Formula & Symmetry & Case & Method & Remark & Volume [Å³/atom] & experiment \\
\hline
Zr₄N₃ & R3̄m, rhombohedral & - & r2SCAN & - & 14 & - \\
NiWO4 & P2/c & +0.75% biaxial strain in the (010) plane & HSE06 & not the ground state & 11 & unstrained NiWO4 (P2/c): volume = 10.65 Å³/atom (diffraction) \\
Fe₃Pt₃Sb₂As & P6̄, hexagonal & - & r2SCAN & - & 18 & - \\
WMoO6 & R3m & +2% uniaxial strain along [0001] & ωB97X & - & 14 & - \\
LiZrCu₄ & F4̄3m, cubic & - & optB88-vdW & - & 14 & - \\
Hf₂NbC₃ & P3̄m1, trigonal & - & HSE06 & - & 12 & - \\
Hg₂Zn₂STe₃ & Pm, monoclinic & - & LDA & - & 28 & - \\
CsKFeGeTe4 & I222 & - & HSE06 & - & 36 & - \\
Cs2NiF5 & P4/mmm & - & r²SCAN+rVV10 & - & 20 & - \\
Ba₄Mg₂CuAuSn₄ & Imm2, orthorhombic & - & SOGGA11 & - & 36 & - \\
Rh₂PtCu₃ & Amm2, orthorhombic & - & PET-MAD-S 1.6 (machine-learned potential) & - & 13 & - \\
gallium arsenide & P4₂/mnm, tetragonal & - & r²SCAN-L & - & 24 & GaAs (F-43m): volume = 22.59 Å³/atom (diffraction) \\
Hf4Ta3WSi4 & I-42m & - & PBEsol & - & 17 & - \\
Hf₃CO₂ & Immm, orthorhombic & +1% (001) biaxial strain & r2SCAN & - & 12 & - \\
RaTiO₃ & Pm3̄m, cubic & - & PBEsol & - & 13 & - \\
HfTe & Pnma, orthorhombic & - & SevenNet-l3i5 (machine-learned potential) & - & 24 & - \\
Hg₅S₃SeTe & R3m, rhombohedral & - & Stillinger-Weber (force field) & - & 27 & - \\
Sc₄Au₃In & R3̄m, rhombohedral & under an applied pressure of 1.5 GPa & PET-OMat-S (machine-learned potential) & - & 20 & - \\
Mg₅Pd & P4/mmm, tetragonal & - & HSE06 & - & 20 & - \\
NaMgAgF₆ & P312, trigonal & - & r2SCAN & - & 13 & - \\
Ir5Al4Ge & P4/mmm & +2% uniaxial strain along [110] & HSE06 & - & 14 & - \\
beta-NaFeO2-type zinc germanium nitride & - & +0.75% (001) biaxial strain & r2SCAN & - & 11 & unstrained ZnGeN2 (Pna21): volume = 11.40 Å³/atom (diffraction) \\
MnCo₄Pd & P2/m, monoclinic & - & r²SCAN+rVV10 & - & 12 & - \\
BaSrAg₂P₂ & P3̄m1, trigonal & -1.2% (0001) biaxial strain & HSE06 & - & 24 & - \\